{"formula": "B11 ZrAg", "sg": "P4/nmm", "xc": "PBE", "N(E) within ~0.2 eV of E_F [states/eV per atom]": 0.579, "avg. Fermi velocity v_F [10⁵ m/s]": 4.819, "direction-averaged ω_p [eV]": 4.431, "Drude plasma frequency for light polarized in the basal plane [eV]": 4.541, "c-axis unscreened plasma energy [eV]": 4.202, "orientation-averaged ρλ product [10⁻¹⁶ Ω m²]": 13.21}
{"formula": "Fe3Co2Pt", "sg": "Cmmm", "xc": "revPBE", "remark": "doubtful: it includes the strain energy of another functional's geometry", "ΔE_f [eV per atom]": -0.1}
{"formula": "MgAgSb", "sg": "F-43m", "case": "-1.2% biaxial strain in the (001) plane", "xc": "PBEsol", "lowest zone-centre optic mode frequency (negative when imaginary) [cm^-1]": 136.9}
{"formula": "bismuth monotelluride (BiTe)", "sg": "#166", "case": "(0001) biaxial strain, ε = -0.5%", "xc": "vdW-DF-cx", "average volume per atom [Å3/atom]": 33, "experimental value": "unstrained BiTe (P-3m1): volume = 33.94 Å³/atom (diffraction)"}
{"formula": "Ti3MoCN3", "sg": "Amm2", "case": "-3% biaxial strain in the (001) plane", "xc": "PBEsol", "longest Mo bond length in the first coordination shell [Å]": 2.308, "lattice strain Δd/d_0 of the (001) planes [%]": 1.893}
{"formula": "H12CuSiN2O6", "sg": "P-1", "xc": "r2SCAN", "directional harmonic mean hole mass ⟨1/m_h*⟩⁻¹ [m₀]": 1.887, "largest local spin magnetic moment μ_spin [Bohr magnetons]": 0.655}
{"formula": "MgZn3SSe3", "sg": "Pm", "case": "-2% biaxial strain in the (001) plane", "xc": "r2SCAN", "directional harmonic mean hole mass ⟨1/m_h*⟩⁻¹ [m₀]": 0.375, "elastic strain energy [meV per atom]": 4.440, "average in-plane stress (σ_xx + σ_yy)/2 (tensile > 0) [GPa]": -1.558}
{"formula": "Zn4MgO5", "sg": "#119", "xc": "MACE-MPA-0 (machine-learned potential)", "C44 [GPa]": 66.65}
{"formula": "copper gallium oxide (CuGaO2)", "sg": "#160", "case": "(0001) biaxial strain, ε = -1.5%", "xc": "PBEsol", "average volume per atom [Å3/atom]": 12, "experimental value": "unstrained CuGaO2 (R-3m): volume = 11.32 Å³/atom (diffraction)"}
{"formula": "ScTaO4", "sg": "P21/c", "xc": "PBEsol", "directional harmonic mean hole mass ⟨1/m_h*⟩⁻¹ [m₀]": 2.662}
{"formula": "CuBiSeO", "sg": "#129", "case": "P = 7.5 GPa", "xc": "WC", "calculated energy band gap [eV]": 0.4, "experimental value": "CuBiSeO (P4/nmm) at ambient pressure: band gap = 0.82 eV (powder, infrared diffuse reflectance)"}
{"formula": "GaCd2CuS4", "sg": "#121", "xc": "HSE06", "calculated energy band gap [eV]": 1.8}
{"formula": "MoW2O9", "sg": "#65", "xc": "PET-OMAD-S (machine-learned potential)", "average volume per atom [Å3/atom]": 15}
{"formula": "NiAs-type NiTe", "sg": "P63/mmc", "case": "-1.5% biaxial strain in the (0001) plane, other dimensions held", "xc": "LDA", "N(E) within ~0.2 eV of E_F [states/eV per atom]": 0.582, "elastic strain energy [meV per atom]": 7.307, "average in-plane stress (σ_xx + σ_yy)/2 (tensile > 0) [GPa]": -4.662}
{"formula": "Al3AsSb2", "sg": "#156", "case": "-3% axial strain in the [11-20] direction", "xc": "SCAN", "calculated minimum vertical band gap [eV]": 0.331}
{"formula": "YCI", "case": "sheet", "xc": "PBEsol", "N(E) within ~0.2 eV of E_F [states/eV per atom]": 0.297}
{"formula": "Fe12Er2P7", "sg": "#174", "xc": "PBE", "average volume per atom [Å3/atom]": 12}
{"formula": "GaAl5N6", "sg": "P3m1", "case": "on the lattice of InAl5N6", "xc": "GW (G0W0@PBE)", "calculated minimum vertical band gap [eV]": 4.441}
{"formula": "PtTiZr2Si4", "sg": "#6", "xc": "r2SCAN", "ΔE_f [eV per atom]": -0.7}
{"formula": "VNbS4", "sg": "#187", "xc": "PBE+D3(BJ)", "average volume per atom [Å3/atom]": 18}
{"formula": "PbAl2MgO6", "sg": "#123", "xc": "MACE-MPA-0 (machine-learned potential)", "ΔE_f [eV per atom]": -2.1}
{"formula": "Zn2SSe", "sg": "#8", "xc": "Stillinger-Weber (force field)", "B_0 [GPa]": 81}
{"formula": "Ge2As2Te5", "sg": "P-3m1", "case": "-1% biaxial strain in the (0001) plane", "xc": "rev-vdW-DF2", "calculated minimum vertical band gap [eV]": 0.472}
{"formula": "GeSi3", "sg": "#143", "xc": "PBE", "calculated minimum vertical band gap [eV]": 0.661}
{"formula": "PbSiP2", "sg": "#156", "xc": "PBEsol", "calculated minimum vertical band gap [eV]": 0.870}
{"formula": "Al8Cu3Co", "sg": "#5", "case": "(001) biaxial strain, ε = +1.5%", "xc": "PBE", "calculated energy band gap [eV]": 0.0}
{"formula": "W2GeSi3", "sg": "#65", "case": "under uniaxial strain of -3% in the [100] direction, other dimensions fixed", "xc": "PBEsol", "lowest zone-centre optic mode frequency (negative when imaginary) [cm^-1]": 125.0}
{"formula": "manganese(II) sulfide (MnS)", "sg": "#36", "xc": "PBEsol", "Debye temperature Θ_D from the average sound velocity [K]": 240.3, "experimental value": "MnS (NaCl structure, Fm-3m): Debye temperature = 420 K (from elastic constants, from measured elastic constants)"}
{"formula": "Sn2GeSb", "sg": "#8", "xc": "MS2", "N(E) within ~0.2 eV of E_F [states/eV per atom]": 0.442, "avg. Fermi velocity v_F [10⁵ m/s]": 9.561}
{"formula": "MoHfN2", "sg": "#156", "xc": "MACE-MPA-0 (machine-learned potential)", "isotropic shear modulus μ (Hill approximation) [GPa]": 146.6, "Young's modulus (Voigt–Reuss–Hill average) [GPa]": 381.0, "C11 [GPa]": 501.3, "C12 [GPa]": 202.4, "C13 [GPa]": 207.6, "C33 [GPa]": 632.9}
{"formula": "InAu3Pd", "sg": "#156", "xc": "PBE", "N(E) within ~0.2 eV of E_F [states/eV per atom]": 0.357}
{"formula": "Mo2W2BP", "sg": "#4", "case": "+0.5% axial strain in the [100] direction", "xc": "PET-MAD-S 1.6 (machine-learned potential)", "elastic strain energy [meV per atom]": 0.425, "uniaxial tensile stress (negative in compression) [GPa]": 1.865}